When Sr2Ti3O8 (C2/m) is calculated with r²SCANh, the low-frequency dielectric constant is 65.6.
When Ca₄Ta₂O₉ (P3̄c1) is calculated with r²SCANh, the low-frequency dielectric constant is 12.1. When Ca4Ta2O9 (phase not stated) is measured, the static permittivity is 22 (ceramic, at microwave frequency).
We ran r²SCANh on alpha-Al₂O₃ (R3̄c) and found that its low-frequency dielectric constant is 9.8. In experiments on it, the static permittivity is 9.8 (corundum, possibly at 500 C).
We ran r²SCAN+rVV10 on BaMg₂Se₃ (Cmcm) and found that its low-frequency dielectric constant is 13.8.
We ran r2SCAN meta-GGA on Ba₅Mo₂N₇ (P1̄) and found that its low-frequency dielectric constant is 18.2.
When La3GaO6 (Cmc21) is calculated with r2SCAN meta-GGA, the low-frequency dielectric constant is 17.3.
We ran PBE0 on ilmenite-type ZnTiO3 (R-3) and found that its low-frequency dielectric constant is 24.7. In the lab, it shows a static permittivity of 19 (ilmenite, ceramic, microwave, 10 GHz).
We ran HSE06 hybrid DFT on In₂TeO₆ (P321) and found that its low-frequency dielectric constant is 11.2.
When CaIn₂O₄ (Fd3̄m) is calculated with r2SCAN meta-GGA, the low-frequency dielectric constant is 9.3.
We ran r²SCAN+U, with HSE06's ε∞ on Sr₂Mn(OH)₆ (P2₁/c) and found that its low-frequency dielectric constant is 13.6.
We ran r²SCAN+rVV10 on InGeTe3 (P-31m) and found that its low-frequency dielectric constant is 18.1.
We ran PBE0 on Sr₁₂Al₁₄O₃₃ (P1) and found that its low-frequency dielectric constant is 6.8.
We ran r2SCAN meta-GGA on BaY2O4 (Pnma) and found that its low-frequency dielectric constant is 17.9.
We ran HSE06 hybrid DFT on ZrSnO4 (Cmmm) and found that its low-frequency dielectric constant is 17.9.
When CsErHgSe3 (Cmcm) is calculated with HSEsol, the low-frequency dielectric constant is 13.1.
We ran r²SCAN+rVV10, with HSE06's ε∞ on K₂TlGdI₆ (C2) and found that its low-frequency dielectric constant is 6.4.
When rutile GeO₂ is calculated with r2SCAN meta-GGA, the low-frequency dielectric constant is 13.0. Measurements on it find a static permittivity of 14.5 (single crystal, in the basal plane, infrared reflectance).
We ran HSE06 hybrid DFT on La2ReO5 (I4/m) and found that its low-frequency dielectric constant is 20.1.
When AsIO₅ (Cc) is calculated with HSE06 hybrid DFT, the low-frequency dielectric constant is 17.5.
We ran r²SCAN+U, with HSE06's ε∞ on TiV₂O₄ (Fd3̄m) and found that its low-frequency dielectric constant is 9.8.
When Ag2CdSiS4 (I-42m) is calculated with r²SCANh, the low-frequency dielectric constant is 8.5.
When TiSn₇O₁₆ (Immm) is calculated with HSE06 hybrid DFT, the low-frequency dielectric constant is 15.8.
When cubic La₂O₃ is calculated with r2SCAN meta-GGA, the low-frequency dielectric constant is 17.3. Experiment gives La2O3 (Ia-3) a static permittivity of 17 (film, electrical measurement).
When BaY₂Si₃O₁₀ (P2₁/m) is calculated with PBE0, the low-frequency dielectric constant is 10.0.